Q: What does DFT-PBE give for the FeCo(112̄0) surface (P6̄m2) (6.2 Å film) (remark: doubtful)?
A: The work function is 4.44 eV.

Task: estimate the DFT-PBEsol result for ScLuSi₂O₇ (C2).
Answer: longitudinal speed of sound in a polycrystal 7.121 km/s, transverse speed of sound in a polycrystal 3.727 km/s and elastic Debye temperature 542.3 K

Task: estimate the DFT-PBE result for germanium replacing antimony in Al₃PAsSb (Cm) (1 in 6) (remark: doubtful: it includes the strain energy of another functional's geometry).
Answer: substitution energy 0.64 eV

Q: What does PET-MAD-S 1.6+D3(BJ) (machine-learned potential) give for the PtTiSi(001) surface (Pnma) (18.3 Å film)?
A: The surface energy is 2.85 J/m².

Experimentally, TiO2 (P42/mnm) has an ionisation energy of 7.36 eV (single crystal, (001) face, photoelectron spectroscopy).
Task: estimate the DFT-PBE result for the (001) surface of TiO2 (Pnma) (9.1 Å film).
Answer: ionization potential 6.57 eV

Q: What does GLLB-SC give for WS₂ (P6₃/mmc)?
A: The mean electron mass is 0.52 electron masses.

Task: estimate the rev-vdW-DF2 result for a sheet of MgPbO2 (P4mm) (1 layer).
Answer: cleavage energy 0.20 J/m²

Q: What does DFT-PBEsol give for a neutral vacancy on the arsenic sublattice in ordered InP₀.₇₅As₀.₂₅ (I4̄2m) (32-atom cell, from the pure elements)?
A: The defect formation energy is 2.53 eV.

Task: estimate the DFT (LDA) result for BaSi₂ (P6/mmm).
Answer: density of states within about 0.2 eV of the Fermi level 0.561 states/eV per atom

Q: What does PBE+D3 give for the ordered Ga₀.₅Al₀.₅N(100) surface (Pmn2₁) (9.4 Å film)?
A: The electron affinity is 3.25 eV.

When TiSi (Pnma) is measured, the formation enthalpy is -143 kJ/mol (mass spectrometry).
Task: estimate the DFT-r2SCAN result for FeB-type TiSi (Pnma).
Answer: energy of formation -0.80 eV per atom

Task: estimate the DFT-r2SCAN result for HgMg4ZnS4Se2 (Cm).
Answer: density 3.779 g/cm³, mean distance to the nearest neighbour 2.450 Å, lattice constant a 21.25 Å, lattice constant b 4.066 Å, lattice constant c 6.604 Å and β of the conventional cell 90.11 °

Task: estimate the vdW-DF result for aluminum replacing platinum in NiPdPtFe (Pmmm) (25% Al).
Answer: density of states within about 0.4 eV of the Fermi level 0.913 states/eV per atom, spin polarisation near the Fermi level -61.33 %, net spin moment of the cell 16.31 μB and largest spin moment on one atom 3.031 μB

Q: What does DFT-r2SCAN give for the ordered Ga₀.₂Al₀.₈P(112̄0) surface (R3m) (3.9 Å film)?
A: The electron affinity is 3.71 eV.

Task: estimate the DFT (LDA) result for a neutral selenium-on-sulfur antisite defect in MoWS₂Se₂ (P6̄m2) (24-atom cell, from the pure elements) (remark: doubtful: it includes the strain energy of another functional's geometry).
Answer: defect formation energy 0.74 eV

Q: What does DFT-PBE give for the ordered Si₀.₅Ge₀.₂₅Sn₀.₂₅(112̄0) surface (P3m1) (6.1 Å film, hydrogen-capped)?
A: The ionization potential is 4.84 eV.